* orthorhombic ZrIrSi (space group Pnma), lattice fixed to that of NbIrSi: HSE12s computed band gap 0.00 eV; vs lab value: unstrained ZrIrSi (C37 (Co2Si type), Pnma): band gap 0 eV (a metal, no gap)
* tetragonal Ni<sub>4</sub>GeSi (space group P4/mmm): DFT-r2SCAN DOS within ~0.2 eV of E<sub>F</sub> 0.366 states/eV per atom
* 1T-TiSe<sub>2</sub> (space group P-3m1), +1.5% uniaxial deformation along [1-100], cell otherwise fixed: r2SCAN+D3(BJ) computed band gap 0.00 eV; vs lab value: unstrained TiSe2 (1T, normal state (1x1x1), P-3m1): band gap 0.08 eV (300 K, ARPES)
* triclinic GaCl<sub>3</sub> (space group P-1), external pressure of 8 GPa: HSE06+D3 V/N 20.0 Å^3/atom; vs lab value: GaCl3 (C2/m) at ambient pressure: volume 29.31 Å³/atom (diffraction)